Simulation summary

1. TaIr<sub>2</sub>Al (space group P4/mmm): DFT-LDA formation enthalpy -0.9 eV/atom
2. TiGeSi (space group Fdd2): revPBE (remark: doubtful: it includes the strain energy of another functional's geometry) formation enthalpy -0.4 eV/atom
3. SbAlP<sub>2</sub> (space group P3m1): WC formation enthalpy 0.0 eV/atom
4. BP (space group P-6m2): r²SCAN formation enthalpy 1.0 eV/atom [expt.: BP (cubic, F-43m): formation enthalpy = -115.5 kJ/mol (298 K)]
5. TaNbMo (space group P3m1): GGA-PBEsol formation enthalpy -0.1 eV/atom
6. IrCuAl (space group P3m1): GGA-PBEsol formation enthalpy -0.2 eV/atom
7. L12 HfRh<sub>3</sub>: GGA-PBE formation enthalpy -0.7 eV/atom
8. TaLuS2 (space group P-6m2): GGA-PBEsol formation enthalpy -1.1 eV/atom
9. PtGa (space group P213): GGA-PBE (remark: doubtful: it includes the strain energy of another functional's geometry) formation enthalpy -0.6 eV/atom [expt.: formation enthalpy = -114.6 kJ/mol (298 K, direct synthesis calorimetry)]
10. ordered Mg<sub>0.75</sub>Zn<sub>0.25</sub>O (space group Pm-3m): r2SCAN+rVV10 (remark: doubtful: it includes the strain energy of another functional's geometry) formation enthalpy -2.7 eV/atom
11. PdPt3 (space group Pm-3m): GGA-PBE (remark: doubtful: it includes the strain energy of another functional's geometry) formation enthalpy 0.0 eV/atom
12. SnWO4 (space group I41md): GGA-PBEsol formation enthalpy -1.8 eV/atom [expt.: SnWO4 (phase not stated): formation enthalpy = -2.009 eV/atom (298 K)]
13. BaCd<sub>3</sub>F<sub>8</sub> (space group Pm-3m): GGA-PBEsol formation enthalpy -2.6 eV/atom
14. Hf<sub>3</sub>BPb (space group Pm-3m): DFT-LDA formation enthalpy -0.3 eV/atom
15. ZrGeC<sub>2</sub> (space group R3m): SCAN (remark: doubtful: it includes the strain energy of another functional's geometry) formation enthalpy 0.2 eV/atom
16. HfZrTiN<sub>3</sub> (space group I4mm): GGA-PBE (remark: doubtful: it includes the strain energy of another functional's geometry) formation enthalpy -1.7 eV/atom
17. LaPd2As2 (space group I4/mmm): GGA-PBEsol formation enthalpy -0.9 eV/atom
18. AlNbC (space group R3m): r2SCAN+SOC (remark: doubtful: it includes the strain energy of another functional's geometry) formation enthalpy -0.3 eV/atom
19. MgZn<sub>2</sub>S<sub>3</sub> (space group I-4m2): PBE+D4 formation enthalpy -1.1 eV/atom
20. SiO2 (space group Cc): GGA-PBE (remark: doubtful: it includes the strain energy of another functional's geometry) formation enthalpy -2.7 eV/atom [expt.: formation enthalpy = -907.4 kJ/mol (298.15 K, assessed thermochemical data)]
21. CuAuSn (space group I4/mmm): PET-OMAD-S (machine-learned potential) formation enthalpy -0.1 eV/atom
22. TaGe (space group P63/mmc): r²SCAN formation enthalpy 0.3 eV/atom
23. RbYS<sub>2</sub> (space group R-3m): DFT-LDA formation enthalpy -2.0 eV/atom
24. InAl2As3 (space group P3m1): DFT-LDA (remark: doubtful: it includes the strain energy of another functional's geometry) formation enthalpy -0.4 eV/atom